Computed values

Compound	Space group	Case	Theory	Remark	Result	experiment
(01-12)-oriented GaSrGeH surface	P3m1, trigonal	-	r²SCAN+rVV10	may be polar	surface energy per unit area 1.1 J/m^2	-
NiCeB4	I4/mmm, tetragonal	-	DFT-r2SCAN	-	cell volume per atom 10 Å3/atom	-
SnSbTe3	R3m, rhombohedral	-	r²SCAN+rVV10	-	formation energy from the elements -0.2 eV per atom	-
AlRh2Ge2	P-3m1, trigonal	-	DFT-r2SCAN	-	cell volume per atom 16 Å3/atom	-
(221)-oriented Ni5Mn3 surface	Cmmm, orthorhombic	-	DFT-r2SCAN	-	ΔE_ads of undissociated NH3 at the r²SCAN level -0.83 eV	-
Ga2FeMn	I4/mmm, tetragonal	-	DFT-r2SCAN	-	max. atomic moment 3.43 Bohr magnetons; volume magnetization μ0M 0.00 T; abs(P(EF)) 0.00 %; energy change from FM to the most stable non-FM ordering -38 meV per magnetic atom	-
Ni2TiIn	Fm-3m	-	DFT-PBEsol	-	bulk modulus B 167 GPa	-
CuNbO3	R3c	-	HSEsol	-	calculated smallest direct band-gap energy Eg,dir 2.09 eV; ρ_calc 6.29 g/cm3; E_compound − E_competing phases 70 meV per atom	CuNbO3 (C2/m): smallest direct gap = 2.09 eV (powder, diffuse reflectance)
(111)-oriented BiGaB2O6 surface	C2, monoclinic	-	DFT-r2SCAN	-	surface energy per unit area 0.8 J/m^2	-
TaAlO4	Pbcn, orthorhombic	-	r²SCAN+rVV10	-	magnetization M 0.0 μ_B/atom	-
PbMg15C8	F-43m, cubic	-	r²SCANh	-	magnetization M 0.0 μ_B/atom	-
wurtzite BeO	-	-	DFT-r2SCAN	-	modulus of elasticity in shear 167 GPa; elastic modulus 402 GPa	shear modulus = 161.8 GPa (polycrystal, 298 K), Young's modulus = 350 GPa (ceramic, 99.5% pure)
Ag2ZrF7	Cmcm	-	DFT-HSE06	-	calculated smallest direct band-gap energy Eg,dir 2.61 eV	-
Sc2Zn2O5	R3m, rhombohedral	neutral O vacancy defect	DFT-r2SCAN	-	change in total supercell magnetisation on introducing a vacancy 0.00 Bohr magnetons	-
HgZnGeS4	I-4	-	DFT-HSE06	-	calculated band-gap energy 2.4 eV	-
InAsTe2	R3m	-	r²SCAN+rVV10	-	cell volume per atom 29 Å3/atom	-
Al3O3N	R-3m	-	DFT-r2SCAN	-	formation energy from the elements -2.8 eV per atom	-
MgCdSn2P4	I-4	carriers: holes	HSE06 with spin-orbit coupling where it matters, at 300 K	-	HSE06 hole DOS mass 0.68 m_e	-
NiBe35Se36	P1, triclinic	-	DFT-r2SCAN	-	cell volume per atom 18 Å3/atom	-
ZrTc2	P63/mmc	(10-10) surface	DFT-PBEsol	-	surface energy per unit area 2.7 J/m^2	-
CoLaGeN	P4/nmm, tetragonal	-	DFT-r2SCAN	-	bulk modulus B 62 GPa	-
ReGa31Sb24As8	Cm	-	DFT-HSE06	-	calculated band-gap energy 0.9 eV	-
Ti2In2O7	C2/m, monoclinic	-	G0W0 from r²SCAN	-	bandgap calculated with G0W0 5.28 eV	-
InAlO3	P63/mmc	-	HSEsol	-	magnetization M 0.0 μ_B/atom	-
AlFe3	R-3m, rhombohedral	-	DFT-r2SCAN	-	max. atomic moment 2.64 Bohr magnetons; volume magnetization μ0M 1.74 T; abs(P(EF)) 3 %; energy change from FM to the most stable non-FM ordering 117 meV per magnetic atom	AlFe3 (D03, Fm-3m): ordered moment = 2.14 μB (for Fe, the other Fe site, not Fe1); AlFe3 (Fm-3m): saturation magnetisation = 1.4 T
Fe2Ca2O5	Ima2, orthorhombic	-	DFT-HSE06	-	cell volume per atom 12 Å3/atom	Fe2Ca2O5 (Pnma): volume = 12.40 Å³/atom (diffraction)
SnTe	Pnma, orthorhombic	-	DFT-HSE06	-	calculated smallest direct band-gap energy Eg,dir 0.72 eV; calculated Eg^SOC 0.22 eV	SnTe (NaCl type, Fm-3m): band gap = 0.3 eV; SnTe (rock salt): band gap = 0.18 eV (300 K, direct)
LaMg3Rh	P21/m	(11-1) surface	DFT-r2SCAN	-	surface energy per unit area 0.8 J/m^2	-
HgBi4Se7	C2/m, monoclinic	-	DFT-HSE06	-	calculated smallest direct band-gap energy Eg,dir 1.05 eV	-
Ba3GaO	Pm-3m	-	DFT-r2SCAN	-	formation energy from the elements -1.3 eV per atom	-
LiTaO2	P63/mmc	-	DFT-HSE06	-	calculated smallest direct band-gap energy Eg,dir 2.72 eV	-
InHg2AgTe4	I-4, tetragonal	-	DFT-HSE06	-	calculated smallest direct band-gap energy Eg,dir 0.45 eV; calculated Eg^SOC 0.17 eV	-